First-principles data

BiCrS2Br2 [Pmm2, #25], +3.6% uniaxial strain along [010]; rev-vdW-DF2; calculated bandgap 0.00 eV
gallium aluminum arsenide (GaAlAs2) [P3m1, #156]; DFT (PBE); calculated bandgap 0.83 eV
Ta2PdS6 [C2/m], +3% uniaxial strain along [010]; DFT (PBE); calculated bandgap 0.00 eV; vs experiment: Ta2PdS6 (C2/m): band gap = 0.82 eV (nanostructure, 3 layers)
GeSb2Se2Te2, isolated sheet, +1.5% uniaxial strain along a shortest lattice vector; hybrid DFT (HSE06) (remark: doubtful: the step to a band edge, which was taken from another method's bands, may not hold here); calculated bandgap 0.81 eV
hafnium niobium oxide (HfNb3O8) [C2/m, #12]; LAK; calculated bandgap 0.00 eV
Li2TaSbO6 [R-3]; HSE06@PBE; calculated bandgap 4.67 eV
Mg6S3Se2Te [Cm, #8]; PBE0@PBE; calculated bandgap 3.59 eV
cesium potassium chloride (CsK3Cl4) [Pm-3m, #221], -1.6% biaxial strain in the (001) plane; hybrid DFT (HSE06); calculated bandgap 5.82 eV
tantalum vanadium oxide (TaVO5) [Cmcm, #63], on the lattice of TaNbO5; DFT (PBEsol); calculated bandgap 0.16 eV
strontium gallium tin hydride (SrGaSnH) [P3m1, #156]; GW (G0W0@PBE); calculated bandgap 0.77 eV
barium calcium titanium oxide (BaCaTi2O6) [Pmm2, #25], +1.5% uniaxial strain along [010]; DFT-LDA; calculated bandgap 1.85 eV
iron(II) aluminate spinel, +2% uniaxial strain along [110]; DFT (PBE); calculated bandgap 0.00 eV
GaAlB2N4 [Cm, #8], Cm order with 46% unlike pairs; HSE06@PBE; calculated bandgap 5.27 eV
TiMoSe4 [P-6m2], +2% uniaxial strain along [0001]; DFT-LDA; calculated bandgap 0.00 eV
Ru-Ni compound Ru7Ni [Im-3m, #229]; DFT-LDA; calculated bandgap 0.00 eV
Mg2Hg2STe3 [Pmm2, #25]; HSE06@PBE; calculated bandgap 1.14 eV
cesium manganese selenide (Cs2MnSe2) [Ibam, #72], on the lattice of Cs2MnTe2; r2SCANh; calculated bandgap 2.22 eV
potassium magnesium antimonide (KMgSb) [P4/nmm, #129], -4.5% biaxial strain in the (001) plane; PW91; calculated bandgap 1.51 eV
cubic zinc(II) sulfide; mBJ; calculated bandgap 3.81 eV; vs experiment: band gap = 3.8 eV (sphalerite, p-type)
lithium zinc oxide (Li6ZnO4) [P4_2/nmc, #137], +1% biaxial strain in the (001) plane; HSE06@PBE; calculated bandgap 5.21 eV
lithium bismuth titanium oxide (LiBiTi2O6) [P4/mmm, #123]; DFT (PBE); calculated bandgap 2.02 eV
Na2TaNbO6 [R3], +2% biaxial strain in the (0001) plane; HSE06@PBE; calculated bandgap 4.53 eV
KRe2S6 [Fd-3m]; DFT (PBE); calculated bandgap 0.00 eV
WTeSe, isolated sheet; hybrid DFT (HSE06); calculated bandgap 1.69 eV